With PBE, we obtain for ordered Cs0.5Rb0.5Au in P4/mmm, #123 a mass per unit volume of 6.48 g/cc, a decomposition energy (negative if stable) of 1 meV atom⁻¹ and a cohesive energy Ec of 2.19 eV per atom.
Calculations on In4GaP5 in P21 with HSE06 yield a calculated VBM–CBM gap of 1.64 eV. Experiment gives Ga0.2In0.8P (alloy, F-43m) a band gap of 1.54 eV (single crystal, 300 K, direct, absorption).
Calculations on RuK2SbO6 in R-3, #148 with HSE06 yield a largest atom-resolved magnetic moment of 1.54 μ_B and a magnetization of 0.00 T.
With r2SCAN, we obtain for MnPoO3 in Pnma, #62 a total magnetic moment per atom of 0.00 μB/atom.
Calculations on HgK2I4 in P2_1, #4 with r2SCAN+rVV10 yield a mass per unit volume of 4.51 g/cc, a decomposition energy (negative if stable) of -4 meV atom⁻¹ and a cohesive energy Ec of 2.31 eV per atom. When HgK2I4 (phase not stated) is measured, the density is 4.29 g/cm³ (298 K).
With r2SCAN+rVV10, we obtain for LuHBr2 in P2_1/m, #11 a total magnetic moment per atom of 0.00 μB/atom.
With PBE, we obtain for OsCr2 in Fd-3m, #227 a shear modulus of 144 GPa and a Young's modulus (Y) of 372 GPa.
Calculations on KHP2O6 in P1, #1 with r2SCAN yield an enthalpy of formation of -2.14 eV per atom.
With r2SCAN+rVV10, we obtain for Mn4K2GeTe3 in Amm2, #38 a total magnetic moment per atom of 0.00 μB/atom.
Calculations on NbBaLiSe4 in I-4, #82 with r2SCANh yield a total magnetic moment per atom of 0.00 μB/atom.
With HSE06, we obtain for TlCl (thallium(I) chloride) in P6_3/mmc, #194 a calculated VBM–CBM gap of 3.03 eV. As measured, TlCl (cubic, Pm-3m) has a band gap of 3.2 eV.
With r2SCAN+rVV10, we obtain for KI2 in I4/mmm, #139 an enthalpy of formation of -1.10 eV per atom.
Calculations on BaAlF5 (barium pentafluoroaluminate) in P2_1, #4 with r2SCAN yield a mass per unit volume of 4.64 g/cc, a decomposition energy (negative if stable) of -2 meV atom⁻¹ and a cohesive energy Ec of 5.50 eV per atom. Experiment gives BaAlF5 (α, orthorhombic, P212121) a density of 4.53 g/cm³ (powder).
Calculations on PdP2 (palladium diphosphide) in C2/c, #15 with r2SCAN yield a mass per unit volume of 5.47 g/cc, a decomposition energy (negative if stable) of 47 meV atom⁻¹ and a cohesive energy Ec of 4.07 eV per atom. Experiment gives PdP2 (NiP2 type, C2/c) a density of 5.631 g/cm³ (calculated from the unit cell).
With r2SCAN+rVV10, we obtain for Be2AcF7 in R-3, #148 an enthalpy of formation of -3.89 eV per atom.
Calculations on SbAsF6 in R3m, #160 with r2SCAN+D4 yield an enthalpy of formation of -2.37 eV per atom.
Calculations on KOsO2(OH)2 in C2221 with r2SCAN yield an atomic volume of 10.4 Å³/atom.
Calculations on AlAg2BS4 in I-4, #82 with r2SCAN yield an enthalpy of formation of -0.61 eV per atom.
With r2SCAN, we obtain for Li7Sn in Pm-3 a calculated VBM–CBM gap of 0.00 eV.
Calculations on Mn(HCO3)2 in P21/c with r2SCAN+U+rVV10 yield an atomic volume of 9.3 Å³/atom.
With r2SCAN+rVV10, we obtain for AlSeCl7 in P1, #1 an atomic volume of 26.4 Å³/atom. In experiments on it, the volume is 28.02 Å³/atom (diffraction).
With r2SCAN+rVV10, we obtain for Rb2C15O3 in P-6, #174 an atomic volume of 11.7 Å³/atom.
With r2SCAN, we obtain for CaTl3 in Pm-3m a mass per unit volume of 9.68 g/cc, a decomposition energy (negative if stable) of -10 meV atom⁻¹ and a DOS at EF of 0.50 per eV per atom.
With HSE06, we obtain for Pb3Zn3(TeO6)(PO4)2 in P321 a total magnetic moment per atom of 0.00 μB/atom.
Calculations on CuBS2 in I-42d with HSE06, on the structure from r2SCANh, of the electrons alone, at long wavelengths yield a refractive index from the HSE06 hybrid functional of 2.621 and a birefringence Δn calculated with HSE06 of 0.044.
With r2SCAN, we obtain for the (110) surface of AuCu3-type YTl3 in Pm-3m a surface energy of 0.67 J/m².
With r2SCAN+D4, we obtain for AlBr2Cl in P21/c an enthalpy of formation of -1.41 eV per atom.
Calculations on MgIn2S4 in P3m1 with r2SCAN+rVV10 yield an enthalpy of formation of -0.96 eV per atom.
With r2SCAN+U, we obtain for CrMnCuO4 in Imma, #74 a mass per unit volume of 5.40 g/cc and a DOS at EF of 0.09 per eV per atom.
With r2SCAN+rVV10, we obtain for MgHSCl in P6_3mc, #186 a total magnetic moment per atom of 0.00 μB/atom.
With r2SCAN+U+rVV10, we obtain for CsMnBr3 (cesium manganese tribromide) in Pm-3m, #221 a mass per unit volume of 4.57 g/cc and a decomposition energy (negative if stable) of 24 meV atom⁻¹. Measurements on CsMnBr3 (CsNiCl3 type, P63/mmc) find a density of 4.34 g/cm³ (X-ray density).
Calculations on PdCsF3 in Pm-3m, #221 (transition: Néel) with r2SCAN linear response, Monte Carlo yield a Néel temperature from linear-response theory of 733 K.